{"compound": "hexagonal CsLuTe2", "space_group": "P63/mmc, No. 194", "method": "hybrid DFT (HSE06)", "incompressibility [GPa]": 29}
{"compound": "rhombohedral BaAl2HfO6", "space_group": "R-3, No. 148", "method": "MACE-MPA-0+D3(BJ) (machine-learned potential)", "lowest ω_opt(Γ) (< 0 if imaginary) [cm⁻¹]": 57.79}
{"compound": "hexagonal Ti2ScN", "space_group": "P63/mmc, No. 194", "system": "using the Zr2ScN cell parameters", "method": "rMS-RPBEl", "remark": "doubtful: the cells may be in different spin or electronic states, so their differences needn't come from the stated change", "DOS within ~0.2 eV of E_F [states/eV per atom]": 0.980}
{"compound": "rhombohedral Sn2Zn5S7", "space_group": "R3m, No. 160", "method": "HISS", "calculated lowest direct bandgap [eV]": 0.802}
{"compound": "tetragonal Co4Ni4N", "space_group": "I4/mmm, No. 139", "system": "uniaxial [001] strain of +3.6%", "method": "DFT-PBEsol", "volume per atom [Å^3/atom]": 10}
{"compound": "orthorhombic PdAu5Ni4", "space_group": "Cmmm, No. 65", "method": "DFT-PBEsol", "longitudinal wave velocity of the polycrystalline aggregate [km s⁻¹]": 4.048, "S-wave velocity of the polycrystalline material [km s⁻¹]": 1.758, "Debye temperature Θ_D from the average sound velocity [K]": 244.5}
{"compound": "triclinic C16H4F10N4", "space_group": "P-1, No. 2", "system": "at a pressure of 1 GPa", "method": "rVV10", "volume per atom [Å^3/atom]": 10, "lab value": "C16H4F10N4 (P-1) at ambient pressure: volume = 10.82 Å³/atom (100 K, diffraction)"}
{"compound": "ZnMg5Se4Te2", "space_group": "P3m1", "method": "DFT (r2SCAN)", "hole conductivity effective mass (directional harmonic mean) [m_0]": 0.539}